Simulation summary

r2SCAN+D3(BJ) predicts that ordered Si<sub>0.5</sub>Ge<sub>0.5</sub>SSe (P2<sub>1</sub>) has a volume of 25.7 Å³/atom.

GGA-PBEsol predicts that the cadmium zinc telluride CdZn<sub>5</sub>Te<sub>6</sub> (P3m1) has a volume of 28.9 Å³/atom.

SOGGA gives the La-Cu-Zn compound LaCu<sub>2</sub>Zn<sub>3</sub> (P6/mmm) a volume of 16.2 Å³/atom.

GGA-PBEsol predicts that the sodium thallium selenide NaTlSe<sub>2</sub> (R3m) has a volume of 25.4 Å³/atom.

HSE gives Y2Sc2InN5 (Immm) a volume of 12.9 Å³/atom.

PET-MAD-S 1.6 (machine-learned potential) predicts that LiRhO2 (Fd-3m) has a volume of 9.5 Å³/atom.

WC predicts that the magnesium yttrium platinum germanide MgYPtGe<sub>2</sub> (I-4m2) has a volume of 18.7 Å³/atom.

r²SCAN predicts that the Re-Co-Al compound Re<sub>2</sub>CoAl<sub>3</sub> (P4/mmm) has a volume of 13.2 Å³/atom.

OFR2 gives the W-Pd compound WPd<sub>2</sub> (Immm) a volume of 14.7 Å³/atom.

DFT-LDA gives Pb2ZnSSe2 (Imm2) a volume of 23.1 Å³/atom.

MACE-MPA-0 (machine-learned potential) predicts that TaSi<sub>2</sub>C<sub>3</sub> (P3m1) has a volume of 11.8 Å³/atom.

PET-MAD-S 1.6 (machine-learned potential) gives ordered In<sub>0.5</sub>Al<sub>0.5</sub>P<sub>0.5</sub>As<sub>0.5</sub> (P3m1) (at 1 GPa) a volume of 23.9 Å³/atom.

PET-OMAD-S (machine-learned potential) predicts that the Pd-Cu-In compound PdCu<sub>2</sub>In (P4/mmm) has a volume of 14.3 Å³/atom.

GFN1-xTB (tight binding) gives ordered Ga<sub>0.75</sub>Al<sub>0.25</sub>P<sub>0.25</sub>As<sub>0.75</sub> (Pmm2) (-0.75% uniaxial strain along [010]) a volume of 23.0 Å³/atom.

r²SCAN gives Hf<sub>4</sub>Si<sub>2</sub>CN (P-3m1) a volume of 15.1 Å³/atom.

GGA-PBEsol predicts that TiTaNbRh (F-43m) has a volume of 15.8 Å³/atom.

GGA-PBEsol gives the aluminum gallium phosphide Al<sub>2</sub>GaP<sub>3</sub> (R3) a volume of 20.4 Å³/atom.

AM05 predicts that Ta2NbSi (Ama2) has a volume of 16.2 Å³/atom.

r²SCAN gives ordered Mg<sub>0.25</sub>Zn<sub>0.75</sub>Se<sub>0.5</sub>Te<sub>0.5</sub> (P3m1) (at 6 GPa) a volume of 24.3 Å³/atom.

GGA-PBEsol gives the La-Fe-Ru-Bi compound La<sub>6</sub>FeRuBi<sub>2</sub> (R3m) a volume of 29.5 Å³/atom.

r²SCAN gives the Ti-Nb-Co-Ga compound TiNb<sub>2</sub>Co<sub>6</sub>Ga<sub>3</sub> (Immm) a volume of 12.7 Å³/atom.

Experiment gives GeS2 (I-42d) a volume of 22.88 Å³/atom (diffraction). HSE gives GeS<sub>2</sub> (Pnnm) a volume of 22.3 Å³/atom.

r²SCAN predicts that Ta2NbAsN2 (Amm2) has a volume of 12.9 Å³/atom.

GGA-PBEsol gives Ga2AlBSb4 (P3m1) a volume of 25.9 Å³/atom.